DD-r2SCANH with spin-orbit coupling run on calcium zirconium borate (P6_3/m, no. 176) finished: DD-r²SCANH direct–fundamental gap difference Eg,dir − Eg = 0.00 eV
r2SCAN+U run on NiNa2F5 (Immm, no. 71) finished: max. atomic moment = 0.89 μ_B, saturation magnetization = 0.00 T, E(lowest non-FM order) − E(FM) = -91 meV per magnetic atom
r2SCAN+rVV10 run on BiYSe3 (Pnma, no. 62) finished: volume = 26.3 Å³/atom
r2SCAN run on sodium tetrafluoroferrate (P2_1/c, no. 14) finished: max. atomic moment = 3.94 μ_B, saturation magnetization = 0.00 T, E(lowest non-FM order) − E(FM) = -89 meV per magnetic atom
r2SCAN run on AgCuO2 (R3) finished: volume = 14.3 Å³/atom; vs lab value: AgCuO2 (R-3m): volume = 12.39 Å³/atom (diffraction)
RPBE run on Cu2IrO3 (C2/m), compare: mixture finished: V_RPBE = 12.58 Å³/atom, energy of formation E_f at the RPBE level = -0.367 eV per atom, maximum local magnetic moment (RPBE) = 0.60 μ_B
r2SCAN run on CrVSiN4 (Imma) finished: theoretical bandgap = 0.00 eV
r2SCAN run on dolomite-type barium titanium borate finished: modulus of elasticity in shear = 47 GPa, Young's modulus (Y) = 124 GPa
r2SCAN run on CoCeP (P6_3/mmc, no. 194), no spin finished: theoretical bandgap = 0.00 eV
r2SCAN+U run on Rh2PtNiO6 (R3, no. 146) finished: theoretical Eg^dir = 1.60 eV
r2SCAN+D4 run on YH2S2I (P2_1/m, no. 11) finished: theoretical bandgap = 2.55 eV
HSE06 run on ZnCs3F5 (P-43m, no. 215) finished: theoretical bandgap = 6.18 eV
r2SCAN run on PdTaSi (Pnma, no. 62) finished: enthalpy of formation = -0.63 eV per atom
r2SCAN+rVV10 run on Si2O3Br2 (R3, no. 146) finished: enthalpy of formation = -2.24 eV per atom
r2SCAN run on Heusler MnNi2Sb finished: density ρ = 8.91 g/cm3, energy above the convex hull of competing phases = 109 meV atom⁻¹, cohesive energy of the solid = 3.96 eV per atom, density of states at the Fermi level = 0.51 per eV per atom
r2SCAN run on Sn2Cu2Sr (P4/nmm, no. 129) finished: magnetic moment per atom = 0.00 μB/atom
r2SCAN run on CuDyRb2Se3 (R-3m, no. 166) finished: density ρ = 5.25 g/cm3, energy above the convex hull of competing phases = 20 meV atom⁻¹
r2SCAN run on half-Heusler PbPtHf finished: density ρ = 14.48 g/cm3, energy above the convex hull of competing phases = 23 meV atom⁻¹, cohesive energy of the solid = 5.74 eV per atom
r2SCAN run on Zn3Ni2Sc (P6/mmm, no. 191) finished: magnetic moment per atom = 0.00 μB/atom
r2SCAN+rVV10 run on CoFe2S6 (P21) finished: volume = 13.6 Å³/atom
r2SCAN+rVV10 run on ZrBrCl (P6_3mc, no. 186) finished: enthalpy of formation = -1.77 eV per atom
r2SCAN run on Rb2PH2 (Cm, no. 8) finished: volume = 26.8 Å³/atom
r2SCAN run on AgPd (Fd-3m, no. 227) finished: modulus of elasticity in shear = 47 GPa, Young's modulus (Y) = 126 GPa
r2SCAN run on CrLi2N2 (P4_2/nmc, no. 137) finished: density ρ = 3.31 g/cm3, energy above the convex hull of competing phases = 199 meV atom⁻¹, cohesive energy of the solid = 3.85 eV per atom, density of states at the Fermi level = 0.16 per eV per atom
HSE06 run on Ba2OSe (P4/nmm) finished: theoretical Eg^dir = 3.03 eV
r2SCAN run on calcium ferrate(IV) (R-3c, no. 167) finished: max. atomic moment = 3.12 μ_B, saturation magnetization = 0.85 T, abs(P(EF)) = 5 %, E(lowest non-FM order) − E(FM) = 7.7 meV per magnetic atom; vs lab value: CaFeO3 (Pnma): ordered moment = 3.5 μB (for Fe, the larger of two Fe moments, in a spiral model, at 15 K, by neutron diffraction, on a powder)
r2SCAN+rVV10 run on CdHgAsBr2 (P2_1/c, no. 14) finished: magnetic moment per atom = 0.00 μB/atom
r2SCAN+rVV10 run on VOF2·H2O (Cm, no. 8) finished: density ρ = 2.70 g/cm3, energy above the convex hull of competing phases = 41 meV atom⁻¹, cohesive energy of the solid = 4.60 eV per atom
PBE run on D023 Pd3Mn finished: enthalpy of formation = -0.22 eV per atom
PBE run on copper(II) sulfide (I4_1/acd, no. 142), no spin finished: volume = 15.8 Å³/atom; vs lab value: CuS (P63/mmc): volume = 17.01 Å³/atom (diffraction)
HSE06 run on IrYH6 (R-3m, no. 166) finished: theoretical bandgap = 2.86 eV
r2SCAN run on ThRa2SbO6 (R-3, no. 148) finished: enthalpy of formation = -2.83 eV per atom